DFT results

Pd2Cu3 (space group I4/mmm) by DFT (r2SCAN) → phonon-limited resistivity at 300 K along the most conductive direction (r2SCAN) 2.23 μΩ·cm, maximum-to-minimum directional resistivity ratio from the r²SCAN functional 1.05, Ziman resistivity ρe-ph at T = 77 K (r²SCAN) 0.40 μΩ·cm, phonon-limited temperature coefficient of resistivity α (r2SCAN, 300 K) 0.357 % per K, τ_Drude (300 K, r2SCAN) 54.8 fs, Drude plasma frequency calculated with r2SCAN 6.22 eV
monoclinic VTiB₂ (space group P2₁/m, no. 11) by DFT (r2SCAN) → calculated electronic band gap 0.00 eV
rhombohedral SnNaN (space group R3m, no. 160) by r2SCAN+rVV10 → volume per atom 17.3 Å^3/atom [lab value: SnNaN (P63mc): volume = 17.44 Å³/atom (220 K, diffraction)]
rhombohedral In₂S₃ (indium sulphide) (space group R3m, no. 160), temperature: 300, bands: hse06, carriers: electrons, doping: 19 by AMSET without the carriers' screening of phonons (r2SCAN's bands fitted to HSE06's, with spin-orbit coupling) → AMSET thermopower at n = 10¹⁹ cm⁻³ and T = 300 K -117 uV/K, (S²σ)_max (n-type, T = 300 K, AMSET) 2.1 μW/(cm K²), (S²σ)_max along the best-performing axis (n-type, T = 300 K, AMSET) 2.3 μW/(cm K²), ratio of the maximum n-type power factor along the best axis to the worst-axis power factor at the same carrier concentration (AMSET, 300 K) 1.2, peak dimensionless figure of merit for electron carriers at 300 K with an assumed phonon thermal conductivity κph 0.06
InBi3 (space group R-3m), temperature: 300 by PET-MAD, anharmonic (SCPH), on a structure that the potential relaxed and DFT didn't → static ω_min in the supercell (SCPH, ML potential, T = 300 K) 12 cm⁻¹, static frequency of the softest cell-doubling mode at 300 K (SCPH, machine-learned potential) 12 cm⁻¹, σ^A (300 K, SCPH, MLIP, incl. zero-point motion) 0.46, vibrational contribution to the free energy at 300 K by SCPH with a machine-learned force field (MLFF) -99.7 meV atom⁻¹, temperature above which the structure is dynamically stable by SCPH with a machine-learning interatomic potential 0.0 K, σ^A (300 K, SCPH, MLIP, no zero-point motion) 0.45
hexagonal SiAs₂O₇ (space group P6₃/m, no. 176) by a calculation of effective masses (r2SCAN on HSE06's structure, without spin-orbit coupling) → separation ΔE between the top valence band and the next lower band at the hole band edge 0.00 eV
hexagonal HfAl₂Te₄ (space group P6₃/mmc, no. 194) by r2SCAN+rVV10 → calculated density 5.94 g/cm3, E_compound − E_competing phases 152 meV atom⁻¹, cohesive energy per atom 3.99 eV per atom, D(EF) 0.19 per eV per atom
rhombohedral Bi₈SnSe (space group R3̄m, no. 166) by r2SCAN+rVV10 → ΔEf 0.00 eV per atom